First-principles data

olivine magnesium orthosilicate was studied in B3LYP, where its second-order elastic constant C$_{33}$ equals 322 GPa, its second-order elastic constant C$_{44}$ equals 77.8 GPa and its second-order elastic constant C$_{66}$ equals 59.2 GPa.
In the lab, Y2Ti2O7 (Fd-3m) shows a C44 of 97.18 GPa (single crystal, resonant ultrasound spectroscopy). pyrochlore Y2Ti2O7 in Fd-3m was studied in r²SCAN+rVV10, where its second-order elastic constant C$_{33}$ equals 367 GPa, its second-order elastic constant C$_{44}$ equals 108 GPa and its second-order elastic constant C$_{66}$ equals 108 GPa.
Experimentally, TiO2 (P42/mnm) has a C33 of 479 GPa (rutile, single crystal), a C44 of 125 GPa (rutile, single crystal, 293 K) and a C66 of 194 GPa (rutile, single crystal, 293 K). rutile titanium dioxide was studied in AM05, where its second-order elastic constant C$_{33}$ equals 496 GPa, its second-order elastic constant C$_{44}$ equals 120 GPa and its second-order elastic constant C$_{66}$ equals 225 GPa.
Within vdW-DF3-opt2, orthorhombic beryllium silicon nitride is found to have a second-order elastic constant C$_{33}$ of 519 GPa, a second-order elastic constant C$_{44}$ of 156 GPa and a second-order elastic constant C$_{66}$ of 184 GPa.